When PbSnO2 (space group Cmc21, orthorhombic) (at a pressure of 1.5 GPa) is calculated with DFT-LDA, the theoretical smallest direct gap is 1.420 eV.
We ran RPBE on Ga3AlSb4 (space group R3m, rhombohedral) (-2% uniaxial deformation along [0001]) and found that its volume is 31.0 Å³ per atom.
When WSiC2 (space group Pm, monoclinic) is calculated with PET-MAD-S 1.6 (machine-learned potential), the lowest optical phonon at the zone centre (negative if imaginary) is 56.07 cm⁻¹.
We ran DFT (PBEsol) on ZrVSi2 (space group Cmmm) and found that its density of states at the Fermi level is 0.537 states/eV per atom and its mean Fermi velocity is 3.856 10⁵ m/s.
When Al3InO6 (space group R3, rhombohedral) is calculated with DFT (PBE), the hole mass (harmonic mean over directions) is 2.188 m_e.
When CdBe3F8 (space group C2/m, monoclinic) is calculated with PET-MAD-S 1.6 (machine-learned potential), the volume is 9.0 Å³ per atom.
When Ti3PtSi4 (space group Pm, monoclinic) is calculated with DFT (PBEsol), the formation energy is -0.66 eV per atom.
When silicon(IV) oxide (space group Imma, orthorhombic) (-0.8% biaxial strain parallel to (100)) is calculated with Tersoff (force field), the energy relative to the unstrained cell is 0.921 meV/atom and the mean in-plane stress, positive in tension is -0.935 GPa.
When AuTe2I (space group Pmma) (-1.2% biaxial strain in the (001) plane) is calculated with DFT (PBE), the volume is 32.5 Å³ per atom. As measured, unstrained AuTe2I (Pmma) has a volume of 30.24 Å³/atom (diffraction).
When TiO2 (space group P3221) (on the lattice of GeO2) is calculated with HSE06 hybrid DFT, the theoretical smallest direct gap is 5.380 eV. When unstrained TiO2 (anatase, I41/amd) is measured, the smallest direct gap is 3.5 eV.
When a 2D form of Pb2SSe (uniaxially strained in-plane by -1%, normal to a shortest lattice vector) is calculated with r2SCAN meta-GGA (remark: doubtful), the electron affinity is 2.72 eV.
We ran EAM (force field) on Fe2Co2Ni (space group I4mm, tetragonal) (+1.2% [110]/[001] shear strain) and found that its energy relative to the unstrained cell is 0.619 meV/atom and its shear stress is 1.456 GPa.
When SnZn2CdO4 (space group Pm, monoclinic) is calculated with DFT (PBE), the volume is 14.6 Å³ per atom.
We ran GFN1-xTB (tight binding) on wurtzite indium mononitride and found that its volume is 17.4 Å³ per atom. Experiment gives it a volume of 15.39 Å³/atom (diffraction).
We ran rigid-ion Morse (force field) on Si2GeO6 (space group C2, monoclinic) (-0.8% biaxial strain parallel to (010)) (remark: without LO-TO splitting) and found that its highest zone-center phonon frequency is 1048 cm⁻¹.
When a 2D form of NiO8Cl2 is calculated with PBEsol+U, the electron affinity is 4.71 eV.